DFT-r2SCAN gives Sr3Hf2SnO9 (strontium hafnium tin oxide) in P4/mmm a calculated Eg (direct) of 3.759 eV.

DFT-r2SCAN gives a sheet of HfPtSSe3 a calculated Eg (direct) of 1.272 eV.

SCAN predicts that rutile TiO2 in P42/mnm (-1.5% biaxial strain in the (001) plane) has a calculated Eg (direct) of 2.169 eV. Measurements on unstrained TiO2 (rutile, P42/mnm) find a smallest direct gap of 3.2 eV.

HSE06@PBE predicts that ordered GeS0.5Se0.25Te0.25 in Pm ((001)-plane biaxial strain: +2%, cell clamped out of plane) has a calculated Eg (direct) of 0.715 eV.

GW (G0W0 from PBE) gives NaLiAsPN4 in I-4 a calculated Eg (direct) of 6.207 eV.

DFT-HSE06 gives ordered Mo0.5W0.5S1.5Se0.5 in Pm a calculated Eg (direct) of 1.997 eV.

HSE06@PBE predicts that zinc-blende hafnium carbide has a calculated Eg (direct) of 1.060 eV.

DFT-PBEsol predicts that WMoS2Se2 in P-6m2 (+3% biaxial strain in the (0001) plane) (remark: doubtful: the gap is so narrow that the bands may be crossed or inverted) has a calculated Eg (direct) of 0.367 eV. In experiments on WMoS2Se2 (alloy, P63/mmc), the optical gap is 1.74 eV (nanostructure, UV-Vis absorbance).

DFT-PBEsol gives ordered AgTa0.5Nb0.5O3 in R-3 a calculated Eg (direct) of 1.477 eV.

DFT-PBE gives ordered Sn0.5Si0.5O2 in P21 (-1.5% uniaxial deformation along [001]) a calculated Eg (direct) of 3.006 eV.

DFT-PBEsol gives ordered In0.5Ga0.5N in P-4m2 (+1% uniaxial deformation along [100]) a calculated Eg (direct) of 0.265 eV. Experimentally, In0.5Ga0.5N (alloy, wurtzite, P63mc) has a band gap of 1.75 eV (film, 295 K, optical absorption).

HSE06@PBE predicts that Hf3N8Si3 in C2 (pressurized to 10 GPa) has a calculated Eg (direct) of 2.983 eV.

GW (G0W0 from PBEsol) predicts that ordered Mg0.25Zn0.75O in Amm2 (-3.6% uniaxial deformation along [010]) has a calculated Eg (direct) of 2.476 eV. In the lab, Mg0.25Zn0.75O (alloy, P63mc) shows a band gap of 3.83 eV (film, optical absorption).

HSE06@PBE predicts that cubic lanthanum aluminate (ε_biax = -0.75% in the (001) plane) has a calculated Eg (direct) of 5.242 eV. In the lab, unstrained LaAlO3 (R-3c) shows a band gap of 5.6 eV (single crystal, optical measurement).

DFT-HSE06 gives PbHg2ZnTe4 (lead mercury zinc telluride) in Pmm2 (ε_biax = +0.5% in the (001) plane) a calculated Eg (direct) of 1.244 eV.

HSE06@PBE predicts that ordered ZnSe0.5Te0.5 in R3m has a calculated Eg (direct) of 1.414 eV. As measured, ZnSe0.5Te0.5 (alloy, F-43m) has a band gap of 2.3 eV.